First-principles data

## ZrCu2Ag (Fm-3m)
LDA results
density of states within about 0.2 eV of the Fermi level: 0.753 states/eV per atom
mean Fermi velocity: 4.092 10⁵ m/s

## RuIr5 (C2/m), [001] axis strained uniaxially by -2.4%
r2SCAN results
density of states within about 0.2 eV of the Fermi level: 0.799 states/eV per atom
energy relative to the unstrained cell: 16.64 meV/atom
uniaxial stress, positive in tension: -16.18 GPa

## TaVMoSi6 (P2), under 6 GPa
PBE results
density of states within about 0.2 eV of the Fermi level: 0.402 states/eV per atom

## WMoN2 (P-3m1), at 4 GPa
AM05 results
density of states within about 0.2 eV of the Fermi level: 0.422 states/eV per atom
mean Fermi velocity: 7.651 10⁵ m/s

## LuSnPBr (R3m), [0001] axis strained uniaxially by -1.5%
r2SCAN results
density of states within about 0.2 eV of the Fermi level: 0.535 states/eV per atom
mean Fermi velocity: 2.616 10⁵ m/s

## ReSSe (P6_3mc), under 4 GPa
LDA results
remark: doubtful: the k-mesh, or the interpolation on it, may be too coarse
density of states within about 0.2 eV of the Fermi level: 0.663 states/eV per atom

## TaVC2 (P63mc), at 5 GPa
r2SCAN results
density of states within about 0.2 eV of the Fermi level: 0.552 states/eV per atom

## CoPtAgAl (P4mm)
WC results
density of states within about 0.2 eV of the Fermi level: 0.922 states/eV per atom
mean Fermi velocity: 2.694 10⁵ m/s
spin polarisation near the Fermi level: -55.91 %
largest spin moment on one atom: 1.057 μB

## face-centered cubic Rh
PBE results
density of states within about 0.2 eV of the Fermi level: 1.340 states/eV per atom
mean Fermi velocity: 5.958 10⁵ m/s
shear modulus (Hill average): 154.7 GPa
Young's modulus (Hill average): 387.6 GPa
elastic constant C11: 418.1 GPa
elastic constant C12: 182.7 GPa
lab value: shear modulus = 150 GPa (fcc), Young's modulus = 372 GPa (fcc), C11 = 412.6 GPa (single crystal, 300 K), C12 = 194 GPa (fcc, 300 K)

## MoReSe4 (P-6m2)
PBE+D3(BJ) results
density of states within about 0.2 eV of the Fermi level: 0.550 states/eV per atom

## CSi3 (P3m1)
PBEsol results
density of states within about 0.2 eV of the Fermi level: 0.240 states/eV per atom
mean Fermi velocity: 5.689 10⁵ m/s

## ReCl6 (R-3), [0001] axis strained uniaxially by -3%
WC results
density of states within about 0.2 eV of the Fermi level: 0.603 states/eV per atom
spin polarisation near the Fermi level: 68.08 %
largest spin moment on one atom: 0.708 μB

## GaTe (P6_3/mmc), constrained to the GaSe lattice
PBE+D3(BJ) results
density of states within about 0.2 eV of the Fermi level: 0.056 states/eV per atom
shear modulus (Hill average): 32.61 GPa
Young's modulus (Hill average): 84.74 GPa
elastic constant C11: 122.2 GPa
elastic constant C12: 51.82 GPa
elastic constant C13: 40.03 GPa

## Co2NiCu2Al5 (P4mm)
LDA results
density of states within about 0.2 eV of the Fermi level: 0.428 states/eV per atom
largest spin moment on one atom: 0.242 μB

## Zr2Zn (I4/mmm)
PBE results
density of states within about 0.2 eV of the Fermi level: 1.082 states/eV per atom
mean Fermi velocity: 3.311 10⁵ m/s

## Cd3PAs (P-6m2)
PBEsol results
density of states within about 0.2 eV of the Fermi level: 0.097 states/eV per atom